| Crystal | Symmetry | Case | experimental value | Functional | Remark | Result |
|---|---|---|---|---|---|---|
| B<sub>3</sub>N<sub>2</sub>As | No. 21 | - | - | rev-vdW-DF2 | - | formation energy -0.24 eV per atom |
| TiSe | No. 194 | uniaxial strain ε = +1% along [0001] | unstrained TiSe (P63/mmc): volume = 17.06 Å³/atom (diffraction) | PBEsol+D3(BJ) | - | volume 15.8 Å³ per atom |
| KB3S5 | P1 | +1.2% uniaxial strain along [010] | - | DFT (r2SCAN) | without LO-TO splitting | highest zone-center phonon 964 cm⁻¹ |
| LaRu<sub>2</sub>GeP | No. 107 | biaxially strained by +2% in the (001) plane | - | BLYP | - | theoretical band gap 0.00 eV |
| MgHgTe2 | P3m1 | - | - | hybrid DFT (HSE06) | - | theoretical smallest direct gap 1.001 eV; hole mass (harmonic mean over directions) 0.212 m_e |
| In2Al2N3As | Pm | - | - | DFT (r2SCAN) | - | density of states within about 0.4 eV of the Fermi level 0.117 states/eV per atom |
| SrAgLiSi2 | I-4m2 | - | - | hybrid DFT (HSE06) | - | formation energy -0.31 eV per atom |
| Pb4GeSn3 | P-43m | - | - | hybrid DFT (HSE06) | - | bulk modulus 36 GPa |
| PbGe3O8 | R-3 | - | - | DFT (r2SCAN) | - | density 7.945 g/cm³; mean distance to the nearest neighbour 1.903 Å; lattice constant a 7.141 Å; lattice constant c 7.852 Å; mean distance from Pb to its 6 nearest neighbours 2.236 Å; mean distance from Ge to its 6 nearest neighbours 1.924 Å |
| LaPtI | No. 164 | biaxially strained by +1.5% in the (0001) plane | - | HSE06+D3 | - | theoretical band gap 1.28 eV |
| PdHgF6 | R-3 | - | - | LDA+U | - | electron effective mass 2.05 electron masses |
| Au<sub>2</sub>Cu<sub>3</sub> | No. 166 | - | - | DFT (LDA) | - | volume 14.1 Å³ per atom |
| GeHf<sub>3</sub>C<sub>3</sub>Sn | No. 25 | - | - | DFT (LDA) | - | density of states within about 0.2 eV of the Fermi level 0.461 states/eV per atom |
| ordered Ge<sub>0.5</sub>Si<sub>0.5</sub>C | No. 115 | biaxially strained by +2% in the (001) plane | - | GFN1-xTB (tight binding) | - | volume 12.0 Å³ per atom |
| ordered In<sub>0.4</sub>Ga<sub>0.2</sub>Al<sub>0.4</sub>N | No. 160 | uniaxial strain ε = -1% along [1-100] | - | DFT-PBEsol | - | volume 12.5 Å³ per atom |
| Zr<sub>4</sub>Ta<sub>4</sub>AgAu<sub>3</sub> | No. 107 | - | - | DFT (LDA) | - | density of states within about 0.4 eV of the Fermi level 0.831 states/eV per atom |
| BaPdZnGa | No. 8 | - | - | DFT-PBEsol | - | theoretical band gap 0.00 eV |
| ZrVNb<sub>2</sub>N<sub>4</sub> | No. 156 | - | - | MACE-MPA-0 (machine-learned potential) | - | volume 10.7 Å³ per atom |
| Ag<sub>5</sub>InF<sub>8</sub> | No. 82 | - | - | mTASK | - | theoretical smallest direct gap 1.462 eV |
| ordered Mg<sub>0.2</sub>Cd<sub>0.2</sub>Hg<sub>0.6</sub>S | No. 160 | biaxially strained by -3% in the (10-10) plane | - | DFT-PBEsol | - | lowest optical phonon at the zone centre (negative if imaginary) 17.01 cm⁻¹ |
| Ta<sub>2</sub>NbW<sub>3</sub>C<sub>4</sub> | No. 6 | - | - | RPA@r²SCAN | doubtful: it includes the strain energy of another functional's geometry | energy of mixing from TaNb2C2 and TaW2C2 in the R-3m structure -0.676 meV/atom |
| SrZn<sub>2</sub>Al<sub>2</sub> | No. 139 | - | - | DFT-PBEsol | - | theoretical band gap 0.00 eV |
| chalcopyrite CuInSe<sub>2</sub> | No. 122 | biaxially strained by +2.4% in the (110) plane | unstrained CuInSe2 (I-42d): highest zone-centre phonon = 212 cm⁻¹ (unpolarised far-infrared reflectivity) | N12 | without LO-TO splitting | highest zone-center phonon 196 cm⁻¹ |
| BaScO<sub>3</sub> | No. 221 | - | - | DFT (r2SCAN) | - | phonon-limited resistivity at 300 K 44.2 μΩ cm |